InCuNiSn [#31] by DFT-PBEsol -> density of states within about 0.2 eV of the Fermi level 0.393 states/eV per atom
PbCaV2O6 [#123] by DFT-PBE -> density of states within about 0.2 eV of the Fermi level 0.340 states/eV per atom, spin polarisation near the Fermi level 10.65 %
HfZrIrP [#6], in the unit cell of HfZrCoP by DFT (LDA) -> density of states within about 0.2 eV of the Fermi level 0.636 states/eV per atom
B2 MgAu by DFT-PBE -> density of states within about 0.2 eV of the Fermi level 0.280 states/eV per atom, mean Fermi velocity 12.98 10⁵ m/s, shear modulus (Hill average) 30.73 GPa, Young's modulus (Hill average) 82.01 GPa, elastic constant C11 102.4 GPa, elastic constant C12 72.54 GPa
Cd2C [Fm-3m] by DFT-PBEsol -> density of states within about 0.2 eV of the Fermi level 0.132 states/eV per atom, shear modulus (Hill average) 37.54 GPa, Young's modulus (Hill average) 100.1 GPa, elastic constant C11 196.3 GPa, elastic constant C12 51.66 GPa, elastic constant C44 23.41 GPa
AlGa3Bi4 [#215], in the unit cell of AlGa3Sb4 by DFT-PBE (remark: doubtful) -> density of states within about 0.2 eV of the Fermi level 0.036 states/eV per atom
Ti3SeS2 [#8], +1.6% axial strain along [100] at fixed cross-section by DFT-PBEsol (remark: doubtful) -> density of states within about 0.2 eV of the Fermi level 0.191 states/eV per atom
KCuCrN2 [P-4m2], on the lattice of KCuWN2 by LAK (remark: doubtful) -> density of states within about 0.2 eV of the Fermi level 0.318 states/eV per atom
bcc Ta, under 12 GPa by DFT-PBE -> density of states within about 0.2 eV of the Fermi level 1.255 states/eV per atom, mean Fermi velocity 6.371 10⁵ m/s
PdWTe4 [#164] by DFT (r2SCAN) -> density of states within about 0.2 eV of the Fermi level 0.509 states/eV per atom
MgZnSSe [#123] by DFT-PBE (remark: doubtful) -> density of states within about 0.2 eV of the Fermi level 0.091 states/eV per atom
In4S3Te3 [#12], -2% equibiaxial strain in (100) by DFT (LDA) -> density of states within about 0.2 eV of the Fermi level 0.155 states/eV per atom
L12 MnPt3 by DFT-PBE -> density of states within about 0.2 eV of the Fermi level 0.826 states/eV per atom, mean Fermi velocity 3.837 10⁵ m/s, spin polarisation near the Fermi level 23.14 %, largest spin moment on one atom 3.679 μB; vs experimental value: ordered moment 3.64 μB (Cu3Au type, for Mn, ordered state)
W4NS [#119], in the unit cell of W4CS by AM05 -> density of states within about 0.2 eV of the Fermi level 0.851 states/eV per atom
CuGaS2 [#156] by DFT-PBE -> density of states within about 0.2 eV of the Fermi level 0.128 states/eV per atom, energy relative to the I-42d structure 97.54 meV/atom
TiTa2W3 [P2/m], +2.4% biaxial strain in the (100) plane by optB88-vdW -> density of states within about 0.2 eV of the Fermi level 1.062 states/eV per atom, energy relative to the unstrained cell 19.68 meV/atom, mean in-plane stress, positive in tension 7.565 GPa
PtVCSn [P3m1], at 12 GPa by DFT-PBE -> density of states within about 0.2 eV of the Fermi level 0.601 states/eV per atom
Ta3Mn3Sb2 [#25], +1.2% equibiaxial strain in (010) by DFT-PBE -> density of states within about 0.2 eV of the Fermi level 0.654 states/eV per atom, spin polarisation near the Fermi level 30.57 %, largest spin moment on one atom 2.439 μB, energy relative to the unstrained cell 4.581 meV/atom, mean in-plane stress, positive in tension 3.601 GPa
B2NAs [#12], -3% equibiaxial strain in (001) by rVV10 -> density of states within about 0.2 eV of the Fermi level 0.112 states/eV per atom, energy relative to the unstrained cell 15.55 meV/atom, mean in-plane stress, positive in tension -7.667 GPa
VTaC2 [#166], +0.5% equibiaxial strain in (0001) by DFT-PBE -> density of states within about 0.2 eV of the Fermi level 0.428 states/eV per atom, mean Fermi velocity 4.751 10⁵ m/s, energy relative to the unstrained cell 0.983 meV/atom, mean in-plane stress, positive in tension 3.190 GPa
NiFe [#141] by DFT (LDA) -> density of states within about 0.2 eV of the Fermi level 1.054 states/eV per atom, mean Fermi velocity 2.503 10⁵ m/s, spin polarisation near the Fermi level -63.62 %, largest spin moment on one atom 2.530 μB; vs experimental value: Fe0.5Ni0.5 (alloy, Fm-3m): ordered moment 2.6 μB (for Fe, neutron diffraction and magnetometry)
SnGe [#186], +2.4% uniaxial strain parallel to [0001] by DFT (LDA) -> density of states within about 0.2 eV of the Fermi level 0.043 states/eV per atom, energy relative to the unstrained cell 5.650 meV/atom, uniaxial stress, positive in tension 2.682 GPa
HfVN2 [P4/mmm] by DFT-PBE -> density of states within about 0.2 eV of the Fermi level 0.704 states/eV per atom, mean Fermi velocity 3.598 10⁵ m/s, spin polarisation near the Fermi level 50.32 %, largest spin moment on one atom 1.352 μB
Ga3AlN2AsP [#8], +1.5% equibiaxial strain in (010) by vdW-DF-cx -> density of states within about 0.2 eV of the Fermi level 0.099 states/eV per atom
In2PSb [#160] by DFT-PBE (remark: doubtful) -> density of states within about 0.2 eV of the Fermi level 0.063 states/eV per atom
B2 YRh by RPBE (remark: doubtful) -> density of states within about 0.2 eV of the Fermi level 0.559 states/eV per atom, mean Fermi velocity 4.807 10⁵ m/s
Fe2O3 [#167], -2% uniaxial strain parallel to [0001] by DFT-PBE -> density of states within about 0.2 eV of the Fermi level 0.791 states/eV per atom, spin polarisation near the Fermi level -98.98 %, largest spin moment on one atom 0.943 μB, energy relative to the unstrained cell 2.525 meV/atom, uniaxial stress, positive in tension -4.513 GPa; vs experimental value: unstrained Fe2O3 (α, corundum, R-3c): ordered moment 5 μB (for Fe)
CuSnO2, nanosheet by revPBE (remark: doubtful) -> density of states within about 0.2 eV of the Fermi level 0.251 states/eV per atom
Cu3Au5 [#139] by DFT-PBEsol -> density of states within about 0.2 eV of the Fermi level 0.287 states/eV per atom
NbH [#139], -1.5% equibiaxial strain in (001) by DFT (r2SCAN) -> density of states within about 0.2 eV of the Fermi level 0.467 states/eV per atom, mean Fermi velocity 5.121 10⁵ m/s, energy relative to the unstrained cell 4.283 meV/atom, mean in-plane stress, positive in tension -3.965 GPa
alpha-Ti, +1.5% axial strain along [1-100] at fixed cross-section by DFT (LDA) -> density of states within about 0.2 eV of the Fermi level 1.073 states/eV per atom, energy relative to the unstrained cell 1.971 meV/atom, uniaxial stress, positive in tension 2.495 GPa
Pb2FeTaO6 [Pmm2] by rVV10 (remark: not the ground state) -> density of states within about 0.2 eV of the Fermi level 0.285 states/eV per atom, spin polarisation near the Fermi level -53.81 %, largest spin moment on one atom 3.175 μB; vs experimental value: Pb2FeTaO6 (alloy, R3m): ordered moment 3.08 μB (for Fe, 10 K, neutron powder diffraction)